Computed values

With GFN1-xTB (tight binding), we obtain for In3GaNAs3 (Pmm2, orthorhombic) (remark: without LO-TO splitting) a highest Γ-point phonon frequency of 386 1/cm.
With PET-OMat-S (machine-learned potential), we obtain for VNBr (Cmmm) (remark: without LO-TO splitting) a highest Γ-point phonon frequency of 706 1/cm.
Calculations on WMoS2Se2 (P-6m2, hexagonal) (biaxially strained by +2.4% in the (0001) plane) with PBE+D3(BJ) (remark: without LO-TO splitting) yield a highest Γ-point phonon frequency of 442 1/cm.
Calculations on Al2Ru (Fm-3m, cubic) (fixed Al2Cu cell) with BLYP (remark: without LO-TO splitting) yield a highest Γ-point phonon frequency of 313 1/cm.
Calculations on gamma-ZrH (P42/mmc) (at 6 GPa) with PET-OMat-S (machine-learned potential) (remark: without LO-TO splitting) yield a highest Γ-point phonon frequency of 1375 1/cm.
With PET-MAD-S 1.6 (machine-learned potential), we obtain for CSi7 (P3m1, trigonal) (remark: without LO-TO splitting) a highest Γ-point phonon frequency of 749 1/cm.
Calculations on Sc2PbSnO6 (R3) with MACE-MPA-0 (machine-learned potential) (remark: without LO-TO splitting) yield a highest Γ-point phonon frequency of 615 1/cm.
With SevenNet-0 (machine-learned potential), we obtain for Hf2WNb2N5 (Immm) (remark: without LO-TO splitting) a highest Γ-point phonon frequency of 616 1/cm.
Calculations on zinc-blende indium(III) arsenide (+2% (001) biaxial strain, out-of-plane dimension fixed) with DFT-PBE (remark: without LO-TO splitting) yield a highest Γ-point phonon frequency of 191 1/cm. In the lab, unstrained InAs (F-43m) shows a highest zone-centre phonon of 214.8 cm⁻¹.
Calculations on CdHgSe2 (P-4m2, tetragonal) (biaxially strained by -4.5% in the (001) plane) with DFT-PBE (remark: without LO-TO splitting) yield a highest Γ-point phonon frequency of 170 1/cm.
Calculations on InGaNAs (Cm, monoclinic) with MACE-MPA-0+D3(BJ) (machine-learned potential) (remark: without LO-TO splitting) yield a highest Γ-point phonon frequency of 517 1/cm.
Calculations on InAlN2 (Pmc21, orthorhombic) (biaxially strained by +2.4% in the (001) plane) with DFT-r2SCAN (remark: without LO-TO splitting) yield a highest Γ-point phonon frequency of 709 1/cm.